DFT results

At the TPSS level, rutile HfO2 (P42/mnm) shows a calculated E$_{g}$ (direct) of 4.051 eV. In experiments on HfO2 (phase not stated), the smallest direct gap is 5.9 eV.

At the PBE level, layered perovskite Cs$_{3}$Sb$_{2}$Br$_{9}$ (+2% strain applied along the [1$\bar{1}$00] axis) shows a volume per atom of 41.3 Å³ per atom. Experimentally, unstrained Cs3Sb2Br9 (P-3m1) has a volume of 37.80 Å³/atom (diffraction).

At the LDA level, alpha-BeCl$_{2}$ (Ibam) shows a volume per atom of 19.8 Å³ per atom. In experiments on BeCl2 (Ibam), the volume is 22.58 Å³/atom (diffraction).

At the rigid-ion Morse (force field) level, cubic BaZrO$_{3}$ (Pm$\bar{3}$m) (-1.2% strain applied along the [111] axis) shows a volume per atom of 14.7 Å³ per atom. When unstrained BaZrO3 (Pm-3m) is measured, the volume is 14.73 Å³/atom (diffraction).

At the PBE level, HfTiO$_{4}$ (Pmc2$_{1}$) shows a calculated E$_{g}$ (direct) of 3.241 eV.

According to LDA, Ag$_{3}$Cu$_{3}$Sn$_{2}$ (Pm) (+0.8% equibiaxial strain in (001)) has a density of states within about 0.2 eV of the Fermi energy of 0.240 states/eV per atom.

At the HSE03 level, CrRbO$_{2}$ (R$\bar{3}$m) (pressurized to 10 GPa) shows a magnetic moment per atom of 0.75 μB/atom.

At the LDA level, VZn3 (Pm-3m) shows a volume per atom of 12.9 Å³ per atom. As measured, VZn3 (Pm-3m) has a volume of 14.24 Å³/atom (diffraction).